Within PBEsol, K3LaBr6 [C2/m] is found to have a volume of 38.8 Å³/atom.

Within PBEsol, MgAg2GeS4 [I-4] (remark: doubtful) is found to have a static dielectric constant of 9.3.

Within LAK, Cu2CdGeS2Se2 [Fmm2] (remark: doubtful: it includes the strain energy of another functional's geometry) is found to have a formation energy of -0.52 eV/atom.

Within PBEsol, Sc3Pd2Al3Si [P-62m] (remark: without LO-TO splitting) is found to have a highest zone-center phonon of 332 cm-1.

Within MACE-MPA-0 (machine-learned potential), Ni3Sn-type Ni3In is found to have a volume of 13.0 Å³/atom.

Within r2SCAN, NaAuPbTe2 [P2/c] is found to have a lattice constant a of 7.940 Å, a lattice constant b of 4.987 Å, a lattice constant c of 8.338 Å, a density of 6.980 g/cm³, a mean distance to the nearest neighbour of 2.820 Å and a β of the conventional cell of 100.5 °.

GaAl4N5 [Imm2] (+0.5% uniaxial strain along [100]) was studied in r2SCAN, where its lowest optical phonon at the zone centre (negative if imaginary) equals 166.8 cm⁻¹, its mean lattice thermal conductivity at 300 K equals 112.6 W/(m K) and its mean lattice thermal conductivity at 300 K with a single isotope of each element equals 116.3 W/(m K).

TiRu2Ge [Fm-3m] was studied in rev-vdW-DF2, where its lowest optical phonon at the zone centre (negative if imaginary) equals 201.7 cm⁻¹.

Within PBEsol on HSE06 bands + spin-orbit coupling, ZnAlNO [Pmc21] is found to have an electron mobility at 300 K (mean over directions) of 257.8 cm²/(V s).

Measurements on LiRuGa2 (Fm-3m) find a volume of 14.03 Å³/atom (diffraction). Within PBEsol, LiRuGa2 [Fm-3m] is found to have a volume of 13.4 Å³/atom.

Within PBEsol, NaSeO4 [P-1] is found to have a formation energy of -0.95 eV/atom.

TaRuPtNi [Pmmm] was studied in LDA, where its volume equals 13.6 Å³/atom.

Zr4V4Sn3Ge [I4mm] was studied in PET-MAD-S 1.6 (machine-learned potential), where its volume equals 19.1 Å³/atom.

BaSrLuAsO6 [F-43m] was studied in AM05, where its volume equals 13.2 Å³/atom.

Within HSE06, Ca2LaO3 [P-3m1] is found to have a density of states within about 0.2 eV of the Fermi level of 0.172 states/eV per atom.

Within r2SCAN, Ti2NbZn [Cmmm] is found to have a volume of 16.4 Å³/atom.